First-principles data

[DSH] RbIO3 in Pmn21: theoretical direct gap E_g,dir = 4.484 eV, median photon energy of the optical transitions = 9.360 eV; vs expt.: RbIO3 (R3m): band gap 4.0 eV (powder)